First-principles data

Task: estimate the PET-OMat-S (machine-learned potential) result for NbNi2Sn (#225).
Answer: atomic volume 14.8 A^3/atom
Experiment gives NbNi2Sn (Fm-3m) a volume of 14.74 Å³/atom (diffraction).

Task: estimate the AM05 result for AsIn3S3 (#8) (+4.5% uniaxial strain along [001]).
Answer: atomic volume 29.4 A^3/atom

Q: What does LDA give for B3GaP2Sb2 (#35)?
A: The atomic volume is 16.2 A^3/atom.

Task: estimate the r²SCAN result for PdPt2Bi2 (R-3m) (+2% biaxial strain in the (0001) plane).
Answer: atomic volume 21.7 A^3/atom

Task: estimate the GGA-PBEsol result for KGaSi (P-6m2).
Answer: atomic volume 26.6 A^3/atom

Q: What does SevenNet-0 (machine-learned potential) give for Fe2OsP8Ru (#12)?
A: The atomic volume is 13.8 A^3/atom.

Q: What does HSE06 give for InGa3PSb3 (P3m1) (-2% uniaxial strain along [1-100])?
A: The atomic volume is 27.9 A^3/atom.

Task: estimate the LDA result for GeO (#31).
Answer: atomic volume 14.7 A^3/atom

Q: What does r²SCAN give for AgLaLi2P2 (#164) (-1.5% uniaxial strain along [0001])?
A: The atomic volume is 18.1 A^3/atom.

Task: estimate the PET-MAD-S 1.6 (machine-learned potential) result for TeZn (#62) (remark: doubtful: it relaxed to a cell whose proportions differ from the given one's by over 8%).
Answer: atomic volume 29.1 A^3/atom
In the lab, TeZn (F-43m) shows a volume of 28.22 Å³/atom (diffraction).

Q: What does r2SCAN+D3(BJ)-ATM give for Ca4Au2AsP (P2/m)?
A: The atomic volume is 26.6 A^3/atom.

Task: estimate the r²SCAN result for K2O5S2 (#11) (-1.5% biaxial strain in the (001) plane).
Answer: atomic volume 17.3 A^3/atom
When unstrained K2O5S2 (P21/m) is measured, the volume is 17.50 Å³/atom (diffraction).

Q: What does GGA-PBEsol give for Bi3Sb2S (P-3m1)?
A: The atomic volume is 28.8 A^3/atom.

Q: What does r²SCAN give for AgCaSi2Zn (#119)?
A: The atomic volume is 18.4 A^3/atom.

Task: estimate the LDA result for AlInTe2 (I222).
Answer: atomic volume 28.4 A^3/atom

Task: estimate the r²SCAN result for AuGaSe2 (#84).
Answer: atomic volume 30.8 A^3/atom

Q: What does r²SCAN give for Ag2Br2HgI2 (#1)?
A: The atomic volume is 35.1 A^3/atom.

Q: What does r²SCAN give for AgIn2 (#225)?
A: The atomic volume is 24.1 A^3/atom.
When AgIn2 (I4/mcm) is measured, the volume is 22.17 Å³/atom (diffraction).

Q: What does GGA-PBEsol give for CsCuS (#63)?
A: The atomic volume is 36.1 A^3/atom.

Q: What does LDA give for MgPd2Pt (#123) (-1% biaxial strain in the (001) plane)?
A: The atomic volume is 14.5 A^3/atom.

Task: estimate the MS2 result for BeS2Zn (#160) (-1.6% biaxial strain in the (0001) plane).
Answer: atomic volume 16.4 A^3/atom

Q: What does HSE06 give for AuBa2CoN (#123) (at 4.5 GPa)?
A: The atomic volume is 21.9 A^3/atom.

Task: estimate the r²SCAN result for AsLa2O2SbZn2 (#99).
Answer: atomic volume 20.2 A^3/atom

Task: estimate the MS0 result for CCdN2 (#12).
Answer: atomic volume 13.5 A^3/atom
Measurements on CCdN2 (R-3m) find a volume of 13.10 Å³/atom (diffraction).